With PBE, we obtain for PbGeSi14 (P-42m, #111) (+0.8% [001] uniaxial strain) a volume per atom of 21.8 A^3/atom. With r2SCAN, we obtain for MoTa (Cmmm, #65) a K0 of 235 GPa. With HSE06@PBE, we obtain for Si2As2O (Cmc2_1, #36) a calculated direct band gap of 1.859 eV. Calculations on Sn2AuNi2Cu (P-3m1, #164) (lattice fixed to that of CuPd2AuSn2) with r2SCAN yield a density of states within about 0.2 eV of the Fermi energy of 0.381 states/eV per atom. Calculations on PdCo2Fe (P4/mmm, #123) with PBEsol yield a formation energy of 0.03 eV/atom. Calculations on Ta2YLaO8 (C2, #5) with SevenNet-l3i5 (machine-learned potential) (remark: without LO-TO splitting) yield a top zone-centre optical mode of 783 cm⁻¹. Calculations on ZnCoTe2 (P-4m2, #115) with revPBE yield a net magnetic moment μ of 0.00 μ_B/atom. With PBE0@PBE, we obtain for NaRbO8Cl2 (R3m, #160) a calculated direct band gap of 7.109 eV. With RPBE, we obtain for WZrHfC (P-6m2, #187) a calculated electronic band gap of 0.00 eV. Calculations on Ag2BaGeS4 (I-42m, #121) (+3% biaxial strain parallel to (001)) with PBEsol yield an εzz (z normal to the (001) plane) of -3.934 %. Calculations on 4H-SiC (P6_3mc, #186) with r2SCAN yield a ΔE (vs. R3m phase) of 0.20 meV atom⁻¹. Calculations on TiHfPb2O6 (P4mm, #99) with SevenNet-0 (machine-learned potential) (remark: without LO-TO splitting) yield a top zone-centre optical mode of 737 cm⁻¹. Calculations on MoNbSi4 (Cmmm, #65) with PBE yield a calculated electronic band gap of 0.00 eV. Calculations on ZnCdMg2O4 (P4/mmm, #123) with PBE+D3 yield a calculated direct band gap of 2.338 eV. Calculations on CdZnSeTe (P3m1) (-1% biaxial strain in the (0001) plane) with PET-OMat-S (machine-learned potential) (remark: without LO-TO splitting) yield a top zone-centre optical mode of 171 cm⁻¹. With SevenNet-l3i5 (machine-learned potential), we obtain for Li2SnTeO6 (R3) a lowest zone-center optical phonon frequency (negative if imaginary) of 179.3 cm⁻¹. With PET-OMAD-S (machine-learned potential), we obtain for InN (P6_3/mmc, #194) a volume per atom of 13.0 A^3/atom. As measured, InN (P63mc) has a volume of 15.39 Å³/atom (diffraction). With PBE, we obtain for a 2D sheet of CdCaCl4 (uniaxial strain of -1.5% in the sheet plane, transverse to the shortest primitive vector) a VBM depth below vacuum of 8.06 eV. With PET-MAD-S 1.6 (machine-learned potential), we obtain for BAs (P6_3/mmc, #194) a formation energy of 1.10 eV/atom. Calculations on PtZnSb2 (P-3m1) with LDA yield a formation energy of -0.28 eV/atom. With rev-vdW-DF2, we obtain for GeSi2O6 (C2, #5) (remark: doubtful) a mh* (harmonic average over directions) of 3.377 m0. With HSE06@PBE, we obtain for MgSnSiGeN4 (Cm, #8) (+2% biaxial strain parallel to (001)) a calculated electronic band gap of 1.87 eV. With PBE, we obtain for SnHfO4 (Cmmm, #65) (+0.5% [001] uniaxial strain) a longest Hf–X distance (X = first-shell neighbor) of 2.100 Å and a ⟨ε⊥⟩ of -0.163 %. Calculations on Sn2Zn2Ti2Zr (Fmmm, #69) with LDA yield a volume per atom of 17.4 A^3/atom. Calculations on HfSi3C2Ge2 (P3m1) with PBEsol yield a density of states within about 0.2 eV of the Fermi energy of 0.342 states/eV per atom. Calculations on NiCs4As2Cl12 (R-3m, #166) with PBEsol yield a mass per unit volume of 3.685 g/cm³, a mean nearest-neighbour distance of 2.596 Å, a cell parameter a of 7.198 Å, a lattice parameter c of 35.12 Å and a mean Ni-site bond distance (CN = 6) of 2.387 Å. Calculations on Ca4RbAsO3 (P-6m2, #187) (-0.8% [0001] uniaxial strain) with AM05 yield a calculated electronic band gap of 1.43 eV. With PBEsol, we obtain for Sn11Ga (Cm, #8) (-1.6% biaxial strain parallel to (001)) (remark: doubtful) a strain energy Es of 3.609 meV atom⁻¹. With r²SCAN+rVV10, we obtain for HfTiO4 (R-3m) (on the lattice of HfZrO4) a calculated electronic band gap of 1.77 eV. When HfTiO4 (orthorhombic, Pbcn) is measured, the optical gap is 3.42 eV (film, annealed, indirect allowed transition, XPS Hf:Ti 0.38:0.62, optical absorption). Calculations on Y3In2Al3N8 (Cm) (-2.4% biaxial strain in the (001) plane, other dimensions held) with PW91 (remark: doubtful) yield a mh* (harmonic average over directions) of 0.660 m0. With HSE03, we obtain for LaOBiSe2 (P4/nmm) a calculated direct band gap of 1.083 eV. Calculations on W2SeTe3 (P3m1, #156) (-1.2% [11-20] uniaxial strain) with LDA yield a strain energy Es of 1.664 meV atom⁻¹ and a uniaxial tensile stress (negative in compression) of -1.991 GPa.